Simulation summary

NbO (Pm-3m) by DFT-PBEsol → mean atomic volume 12.3 Å³ per atom; vs experiment: volume 12.44 Å³/atom (diffraction)